DFT results

When In2Ga3 in R-3m is calculated with G0W0 from r2SCAN, the G0W0 electron lifetime at 2 eV is 13.2 fs, the single-shot GW inelastic MFP of excited electrons at 2 eV is 13.6 nm, the single-shot GW inelastic MFP of excited electrons at 5 eV is 2.77 nm, the τ_h at 2 eV (G₀W₀) is 10.0 fs and the hole λ_inel (2 eV, G₀W₀) is 10.6 nm. We ran r2SCAN meta-GGA on MnFeCo6 in Amm2 and found that its atomic volume is 11.4 Å^3/atom. When RbAgHfTe3 in P21/m is calculated with r2SCAN+rVV10, the theoretical density is 6.57 g/cm³, the energy relative to competing phases is -17 meV/atom and the atomization energy per atom is 3.94 eV/atom. We ran r2SCAN+rVV10 on Y4InTe3 in Cmmm and found that its incompressibility is 60 GPa. We ran Boltzmann equation in the hybrid HSE06, with S's mass set to 127.6 on PbFCl-type lanthanum sulfofluoride (temperature: 300, grain: 20, mass of: S, mass: 127.6) and found that its average κ_L at 300 K (HSE06 BTE, one element's mass modified) is 4.25 W/mK, its largest principal value of the HSE06 BTE lattice thermal conductivity tensor at 300 K after mass substitution on one element is 4.57 W/mK, its lattice thermal conductivity along the least conductive direction at 300 K (BTE, HSE06, atomic mass of one element changed) is 3.62 W/mK, its lattice thermal conductivity anisotropy ratio κ_max/κ_min at 300 K (BTE, HSE06, one element's mass changed) is 1.26, its isotopically pure κ_lat at 300 K (orientational average, phonon BTE, HSE06, mass substitution on one element) is 4.28 W/mK and its mean relative phonon linewidth at 300 K (BTE, HSE06, one element's mass changed) is 2.38 %. We ran r2SCAN, from the optical spectrum on HfNiBi in Pmma and found that its Drude plasma frequency is 4.66 eV. When Y3Mg2Os in Cmmm is calculated with the Boltzmann equation for a metal (r2SCAN, scaled by Ziman's formula, with PBEsol's spin-orbit correction), the phonon-limited resistivity at 77 K from the Ziman formula (r2SCAN, including any spin-orbit correction) is 6.28 micro-ohm cm. When LaVGe3 in P63/mmc is calculated with r2SCAN+rVV10, the theoretical density is 6.95 g/cm³, the energy relative to competing phases is -51 meV/atom, the atomization energy per atom is 4.93 eV/atom and the electronic density of states at the Fermi level N(E_F) is 0.13 per eV per atom. We ran r2SCAN meta-GGA on Ta5V in Cmmm and found that its magnetic moment is 0.00 Bohr magnetons per atom. When K3V3O8 in P-3m1 is calculated with r2SCAN+DMFT at 600 K with no U on the anions, paramagnetic, at long wavelengths, the long-wavelength index of refraction from dynamical mean-field theory is 2.16. When MnNiAs in P-62m is calculated with r2SCAN, with independent particles, the film extinction coefficient at 193 nm is 1.95, the film n at 193 nm is 2.08 and the thickness for OD 3 at 193 nm is 54 nm. We ran r2SCAN meta-GGA on ScZrN2 in P4/mmm and found that its shear elastic modulus is 180 GPa and its Young's modulus (Y) is 432 GPa. We ran r2SCANh on chalcopyrite MgSnAs2 and found that its static dielectric constant ε_0 is 11.4. We ran the bands' velocities (r2SCAN, with PBEsol's spin-orbit correction) on Pt8Zn in I4/mmm and found that its r2SCAN plasma energy including any spin-orbit correction is 5.03 eV. Experiment gives Ba2CoWO6 (Fm-3m) a saturation moment per atom of 0.21 μB (in a saturating field, 1.6 K, pulsed-field magnetization). We ran r2SCAN meta-GGA on Ba2CoWO6 in Fm-3m and found that its magnetic moment is 0.00 Bohr magnetons per atom. We ran HSE06 hybrid DFT on strontium gallium tantalate in P4/mcc and found that its calculated E_g^dir is 4.76 eV.